Simulation summary

When cubic double perovskite Ba2YNbO6 is calculated with DFT (PBE), the static dielectric constant is 79.7. Experimentally, it has a static permittivity of 33 (at 1 MHz).
We ran DFT-LDA on FeSbAs in Pmn21 (remark: without LO-TO splitting) and found that its highest zone-center phonon frequency is 321 cm⁻¹.
We ran DFT (PBE) on CrMoO6 in P4/mmm (on the lattice of WMoO6) and found that its net magnetic moment is 0.03 μB per atom.
When NaCl-type LaAs (+4.5% biaxial strain in the (001) plane) is calculated with vdW-DF-cx, the volume is 31.4 Å³ per atom. In experiments on unstrained LaAs (Fm-3m), the volume is 29.09 Å³/atom (diffraction).